Calculations on ordered In0.75Ga0.25S [I-42m] with GGA-PBEsol yield a volume of 23.2 Å³/atom.
With GGA-PBEsol, we obtain for GaB2As3 [P3m1] a bulk modulus of 104 GPa.
Calculations on Pb4P [I4/mmm] with PET-MAD-S 1.6 (machine-learned potential) yield a shear modulus (Hill average) of 8.41 GPa, a Young's modulus (Hill average) of 23.06 GPa, an elastic constant C11 of 60.40 GPa, an elastic constant C12 of 22.16 GPa, an elastic constant C13 of 19.66 GPa and an elastic constant C33 of 33.94 GPa.
With LDA+U, we obtain for HfGeO4 [C2/m] an electron effective mass of 0.48 m_e.
Calculations on In3PAs2 [C222] with GFN1-xTB (tight binding) yield a longitudinal speed of sound in a polycrystal of 3.889 km/s, a transverse speed of sound in a polycrystal of 1.779 km/s and an elastic Debye temperature of 197.7 K.
Calculations on nickel selenide (NiSe) [P4_2/mmc] with GGA-PBEsol yield a lowest optical phonon at the zone centre (negative if imaginary) of 120.6 cm⁻¹.
With PBE+D3(BJ), we obtain for zirconium diselenide (ZrSe2) [Pa-3] an energy relative to the P42/nmc structure of 33.93 meV/atom.
With GGA-PBE, we obtain for Ir2ZnB2 [I4/mmm] a lattice constant a of 2.988 Å, a lattice constant c of 12.73 Å, a density of 13.78 g/cm³ and a mean distance to the nearest neighbour of 2.241 Å. In the lab, Ir2ZnB2 (I4/mmm) shows a = 2.963, c = 12.621 Å (diffraction).